Computed values

SCAN predicts that P_Si (site 2 of 2) in 4H-carborundum (site fraction 1/16) has a calculated maximum gap around the Fermi energy of 2.286 eV and a calculated highest occupied to lowest unoccupied eigenvalue gap of 0.000 eV. In experiments on undoped SiC (4H polytype, P63mc), the band gap is 3.26 eV.

LDA (VWN) gives Pb_In (next to 6 In and 6 Sc) in ScTaInC [P-6m2, hexagonal] (with 25% lead) a density of states N(E) averaged over approximately E_F ± 0.4 eV of 0.349 states/eV per atom.

DFT (PBEsol) predicts that TiNb₃Li₄ [Im-3m, cubic] has a formation energy per atom of 0.63 eV atom⁻¹.

LAK gives Al_Nb[0] in NbWAl₆ [Cmmm, orthorhombic] (32-atom supercell) a density of states N(E) averaged over approximately E_F ± 0.4 eV of 0.301 states/eV per atom.

DFT (PBEsol) gives the (010) surface of WMo [Imma] (6.7 Å film) a WF of 4.86 eV.

DFT (PBEsol) predicts that the (001) surface of Ga2Al2GeO8 [C2/m] (22.9 Å film) has a surface energy of 1.55 J/m^2.

DFT (PBEsol) predicts that CrTaC₂(10-10) [R-3m, rhombohedral] (t_film = 5.3 Å) has a density of states N(E) averaged over approximately E_F ± 0.2 eV of 0.502 states/eV per atom, a near-E_F spin polarization of 2.45 % and a max. atomic spin moment m_s of 0.636 Bohr magnetons.

PET-OMat-S (machine-learned potential) predicts that Ag₃Pb₃AuSb [Pmm2, orthorhombic] has a mean atomic volume of 25.2 Å³ per atom.

HSE06@PBE predicts that a neutral F interstitial in PbFCl [Pmmn] (under -2% of biaxial strain in the (100) plane, 24-atom cell) has a calculated maximum gap around the Fermi energy of 3.057 eV, a calculated highest occupied to lowest unoccupied eigenvalue gap of 0.764 eV, a total spin magnetic moment of the cell of 1 Bohr magnetons and a max. atomic spin moment m_s of 0.260 Bohr magnetons. Measurements on undoped PbFCl (P4/nmm) find an optical gap of 4.59 eV (single crystal, transmission edge).

DFT (PBE) gives the (110) facet of zircon (ZrSiO₄) (t_film = 4.7 Å) an EA of 3.88 eV.

DFT-LDA predicts that Se_S[0] (site 3 of 7) in Mo₃VS₇Se [Cm, monoclinic] (24-atom supercell) has a density of states N(E) averaged over approximately E_F ± 0.4 eV of 0.257 states/eV per atom.

DFT (PBE) predicts that InCu₂Sb(11-20) [P-6m2, hexagonal] (t_film = 6.3 Å) has a mean nearest-neighbor separation of 2.587 Å, a separation of the film's two opposite outermost atomic planes of 4.421 Å and a minimum nearest-neighbour distance of 2.439 Å.

PW91 gives Ba4HfZrPb2O12 [I4/mmm] (remark: doubtful: the cell and its end members may not have kept one structure) a ΔE_mix vs. P4/mmm Ba₂ZrPbO₆ and P4/mmm Ba₂HfPbO₆ of -0.223 meV atom⁻¹.

DFT (PBE) predicts that In_Pd (next to 5 Pd and 5 Ti) in Ti₃Pd₅ [P4/mmm, tetragonal] (site fraction 1/20) has a density of states N(E) averaged over approximately E_F ± 0.4 eV of 0.793 states/eV per atom.

PET-MAD-S 1.6 (machine-learned potential) predicts that PtCuAl₃ [P3m1, trigonal] has a formation energy per atom of -0.67 eV atom⁻¹.

DFT (PBEsol) gives KLaHf₂O₆(100) [I-42m, tetragonal] (t_film = 5.7 Å) an ionization potential (IP) of 5.29 eV.

r²SCAN+D3(BJ)-ATM predicts that the (001) surface of rock-salt HfN [Fm-3m] (9.1 Å film) has a WF of 2.30 eV. In the lab, HfN (Fm-3m) shows a work function of 3.7 eV.

MACE-MPA-0 (machine-learned potential) predicts that Bi_Ti in Ti₂HfCN₂ [P-3m1, trigonal] (site fraction 1/8) has a substitution energy of 7.87 eV.

DFT (PBEsol) predicts that Cuᵢ[0] in fergusonite lanthanum orthoniobate (24-atom supercell) has a maximum displacement of a host atom from its unrelaxed position of 0.172 Å.

PBE+D3(BJ) gives In₂AlGaSb₄ [I-42m, tetragonal] a formation energy per atom of -0.06 eV atom⁻¹.

DFT-LDA gives Hᵢ[0] in rutile tin(IV) oxide (24-atom supercell at +3% equibiaxial strain parallel to (001), O-rich growth conditions) a formation energy of 0.06 eV.

r2SCAN meta-GGA gives dipraseodymium trioxide [P-3m1, trigonal] a max. atomic spin moment m_s of 1.849 Bohr magnetons.

DFT-LDA gives As₄S₃Se₃ [Cm, monoclinic] (remark: doubtful) a directional harmonic mean hole mass ⟨1/m_h*⟩⁻¹ of 0.678 mₑ.

r2SCAN meta-GGA gives V_Se[0] in PtSeTe [P3m1, trigonal] (27-atom supercell) a density of states N(E) averaged over approximately E_F ± 0.4 eV of 0.283 states/eV per atom.

HSE06 hybrid DFT gives a nanosheet of Zr₂N₂ClBr [R3m, rhombohedral] (1L) a calculated energy gap of 2.82 eV.

HSE06@PBE gives the (11-20) surface of Ga3P2As [P3m1] (3.9 Å film) a calculated energy gap of 2.43 eV.

revPBE gives Cs₂MnHF₅ [I4mm, tetragonal] a max. atomic spin moment m_s of 2.798 Bohr magnetons.

DFT (PBE) gives In₅AlP₆ [Pm, monoclinic] a calculated maximum gap around the Fermi energy of 0.765 eV and a calculated highest occupied to lowest unoccupied eigenvalue gap of 0.765 eV.

PW91 predicts that body-centered cubic palladium has a mean atomic volume of 15.5 Å³ per atom. When Pd (Fm-3m) is measured, the volume is 14.71 Å³/atom (diffraction).

AM05 predicts that N substituting for O (site 2 of 2) in SrTiO3 [P4/mmm] (under +1% of biaxial strain in the (001) plane, 5.56% N) has a calculated maximum gap around the Fermi energy of 1.164 eV and a calculated highest occupied to lowest unoccupied eigenvalue gap of 0.112 eV. As measured, undoped SrTiO3 (perovskite) has a band gap of 3.2 eV (approximate value).

r²SCAN+rVV10 gives a sheet of Sn3S2Se4 [R3] (2 layers) (remark: doubtful) an EA of 5.42 eV.

DFT (PBE) predicts that the (001) facet of stishovite (silicon(IV) oxide) [P4₂/mnm, tetragonal] (t_film = 5.4 Å) has an ionization potential (IP) of 7.86 eV. Experimentally, SiO2 (amorphous) has an ionisation energy of 9.4 eV.